Simulation summary

ZrGe (space group Fm-3m) / HSE06 / DOS within ~0.2 eV of EF: 0.176 states/eV per atom / average band velocity magnitude at EF: 6.138 10⁵ m/s
γ-iron disilicide / LDA / DOS within ~0.2 eV of EF: 0.844 states/eV per atom / average band velocity magnitude at EF: 4.189 10⁵ m/s
intermetallic YCuMg₅ (space group P4/mmm) / vdW-DF-C09 / DOS within ~0.2 eV of EF: 0.648 states/eV per atom
InY2Ag (space group P4/mmm) / r2SCAN / DOS within ~0.2 eV of EF: 0.672 states/eV per atom / average band velocity magnitude at EF: 3.903 10⁵ m/s
L12 Fe₃Ga / r2SCAN / DOS within ~0.2 eV of EF: 0.388 states/eV per atom / average band velocity magnitude at EF: 3.610 10⁵ m/s / spin polarization near the Fermi level: -42.90 % / largest on-site spin moment: 2.586 Bohr magnetons; vs measured: Fe3Ga (Fm-3m): ordered moment = 2.5 μB (for Fe)
intermetallic MnNiCu₂ (space group I4/mmm), fixed MnPtCu₂ cell / HISS / DOS within ~0.2 eV of EF: 0.271 states/eV per atom / spin polarization near the Fermi level: -14.71 % / largest on-site spin moment: 4.398 Bohr magnetons
ZrCuAl2 (space group P4/mmm) / LDA+SOC / DOS within ~0.2 eV of EF: 0.399 states/eV per atom
intermetallic Mg₅PdIn (space group P4/mmm) / r2SCAN+SOC / DOS within ~0.2 eV of EF: 0.319 states/eV per atom
intermetallic PdZr₂ (space group I4/mcm) / HSE12s / DOS within ~0.2 eV of EF: 0.833 states/eV per atom
intermetallic Pt₃Al (space group Pm3̄m), (001) biaxial strain, ε = -3.6% / HSE06 / DOS within ~0.2 eV of EF: 0.539 states/eV per atom / average band velocity magnitude at EF: 4.531 10⁵ m/s / E_strain: 48.73 meV per atom / mean biaxial stress (tension positive): -16.06 GPa
TiSTe (space group P6̄m2) / r2SCAN+rVV10 / DOS within ~0.2 eV of EF: 0.635 states/eV per atom / spin polarization near the Fermi level: 23.89 % / largest on-site spin moment: 0.105 Bohr magnetons
AuCd-type MoPt / HSE06 / DOS within ~0.2 eV of EF: 0.401 states/eV per atom / average band velocity magnitude at EF: 5.773 10⁵ m/s